At the r2SCAN level, Sb substituting for Co in VCo3 in Pm-3m (1 in 24) shows a lattice constant a of 3.511 Å, a mean distance from the doped site to its 12 nearest neighbours of 2.582 Å and a change in volume per atom of 3.041 %.
At the HSE06 level, Na$_{2}$BeS$_{2}$ in C2/c, #15 shows a lattice constant a of 8.132 Å, a lattice constant b of 11.17 Å and a lattice constant c of 5.505 Å.
According to r2SCAN, Pb on the Nb site (next to 3 C and 3 N) in trigonal C1 Mo1 N2 Nb2 in #156 (1/8 substitution) has a lattice constant a of 2.957 Å, a lattice constant c of 8.745 Å, a mean distance from the doped site to its 6 nearest neighbours of 2.444 Å and a change in volume per atom of 2.907 %.
According to r2SCAN, a Ru-on-Ir substitution (site 1 of 2) in NbWIr$_{3}$Co$_{3}$ in Amm2, #38 (1 in every 12 substituted) has a lattice constant a of 4.314 Å, a lattice constant b of 5.398 Å, a lattice constant c of 9.218 Å, a mean distance from the doped site to its 12 nearest neighbours of 2.667 Å and a change in volume per atom of -0.190 %.
According to r2SCAN, TiNbZn$_{2}$ in P4/mmm, #123 has a lattice constant a of 3.980 Å and a lattice constant c of 3.905 Å.
According to r2SCAN, a Bi-on-As substitution (next to 4 Ga) in Ga$_{4}$BAs$_{5}$ in I$\bar{4}$, #82 (1 in every 15 substituted) has a lattice constant a of 8.726 Å, a lattice constant c of 5.543 Å, a mean distance from the doped site to its 4 nearest neighbours of 2.625 Å and a change in volume per atom of 2.263 %.
At the r2SCAN level, BaFe$_{2}$Se$_{4}$ in I4/m, #87 (remark: not the ground state; doubtful) shows a lattice constant a of 7.890 Å, a lattice constant c of 5.242 Å, a density of 5.750 g/cm³, a mean distance to the nearest neighbour of 2.408 Å and a shortest distance between two atoms of 2.240 Å. Experiment gives it a = 8.015, c = 5.494 Å (295 K, powder X-ray diffraction).
According to r2SCAN, a Pb-on-Sn substitution in MnPd$_{2}$Sn in Fm$\bar{3}$m, #225 (1 in every 8 substituted) has a lattice constant a of 6.406 Å, a mean distance from the doped site to its 8 nearest neighbours of 2.842 Å and a change in volume per atom of 0.729 %.